Simulation summary

Experiment gives CaCO3 (Ama2) a = 8.472, b = 7.157, c = 4.127 Å (293 K, diffraction, on the paper's own axes). Experiment gives CaCO3 (calcite (Iceland spar), R-3c) a density of 2.7 g/cm³ (290 K). r2SCAN gives calcium carbonate (CaCO$_{3}$) (Ama2, #40) a calculated density of 2.701 g/cm^3, a nearest-neighbor distance averaged over all atoms of 1.503 angstrom, a lattice parameter along the a axis of 8.544 angstrom, a length of lattice vector b of 6.358 angstrom, a c of 4.531 angstrom and a shortest interatomic distance involving Ca of 2.354 angstrom.